C5H12F5N2P (Cc): calculated and measured properties

Volume
- calculated, r²SCAN+rVV10: 8.35 Å³/atom
- lab: 9.04 Å³/atom (173 K, diffraction)